DFT results

F4KLa (P4/mmm, tetragonal) was studied in DFT (LDA), where its average volume per atom equals 15.9 Å^3/atom.
Within optB88-vdW, AlB2-type B2Hf (P6/mmm, hexagonal) is found to have an average volume per atom of 10.0 Å^3/atom. Experiment gives B2Hf (P6/mmm) a volume of 9.90 Å³/atom (diffraction).
Cr2NiB2 (Immm) was studied in MACE-MPA-0 (machine-learned potential), where its average volume per atom equals 8.7 Å^3/atom.
Within DFT (PBEsol), ordered TiSe0.5S0.5 (P-3m1, trigonal) ((2+2) SL) is found to have an average volume per atom of 15.3 Å^3/atom.
CeS4Zr (P4/mmm, tetragonal) ((1+1) SL) was studied in LAK, where its average volume per atom equals 22.6 Å^3/atom.
Within PET-OMAD-S (machine-learned potential), Ru2Y3Zn (P4/mmm, tetragonal) is found to have an average volume per atom of 20.0 Å^3/atom.
ordered Ba0.5Sr0.5NiZnSi2 (C222, orthorhombic) was studied in r2SCAN+rVV10, where its average volume per atom equals 18.0 Å^3/atom.
Within DFT (r2SCAN), FSY (C2/m, monoclinic) is found to have an average volume per atom of 19.4 Å^3/atom. As measured, FSY (P63/mmc) has a volume of 19.75 Å³/atom (diffraction).
Within DFT (PBEsol), Co2IrMo (Amm2, orthorhombic) is found to have an average volume per atom of 12.3 Å^3/atom.
Within MACE-MPA-0 (machine-learned potential), Co2AgSn (P4/mmm) is found to have an average volume per atom of 14.7 Å^3/atom.
CoFe3Mo (Cm, monoclinic) was studied in DFT (PBEsol), where its average volume per atom equals 11.8 Å^3/atom.
As2Cd (I4122, tetragonal) was studied in DFT (PBEsol), where its average volume per atom equals 24.7 Å^3/atom.
Within EAM (force field), TaCo4Cu (F-43m) is found to have an average volume per atom of 12.4 Å^3/atom.
Within hybrid DFT (HSE06), BaCaCuZn4Ge3 (P-4m2) (2 + 2 superlattice) is found to have an average volume per atom of 20.2 Å^3/atom.
Within DFT (r2SCAN), Si2V (I4/mmm, tetragonal) is found to have an average volume per atom of 12.6 Å^3/atom. In the lab, Si2V (P6422) shows a volume of 12.82 Å³/atom (diffraction).
Within SevenNet-l3i5 (machine-learned potential), ordered CeSeBr0.5Cl0.5 (P-4m2, tetragonal) ((1+1) SL) is found to have an average volume per atom of 25.7 Å^3/atom.
Within PET-OMat-S (machine-learned potential), ordered Li0.5Na0.5Ta0.5Nb0.5Se3 (Cm, monoclinic) ((1+1) SL) is found to have an average volume per atom of 35.7 Å^3/atom.
Within DFT (PBEsol), Sr2AgMg (P21/m) is found to have an average volume per atom of 33.9 Å^3/atom.
Within DFT (LDA), Fe3Ge (Pm-3n, cubic) is found to have an average volume per atom of 11.1 Å^3/atom. In the lab, Fe3Ge (P63/mmc) shows a volume of 12.21 Å³/atom (diffraction).
Co2GaGe (Fm-3m, cubic) was studied in DFT (PBEsol), where its average volume per atom equals 11.7 Å^3/atom.
LaNiSiSn (Cmcm, orthorhombic) was studied in DFT (PBEsol), where its average volume per atom equals 20.2 Å^3/atom.
Within DFT (r2SCAN), MnTiW (I4mm, tetragonal) is found to have an average volume per atom of 14.0 Å^3/atom.
ordered Ta0.5Nb0.5Co3 (P4/mmm, tetragonal) ((1+1) SL) was studied in DFT (r2SCAN), where its average volume per atom equals 11.7 Å^3/atom.
CoNiPt4 (P4/mmm, tetragonal) ((1+1) SL) was studied in EAM (force field), where its average volume per atom equals 13.5 Å^3/atom.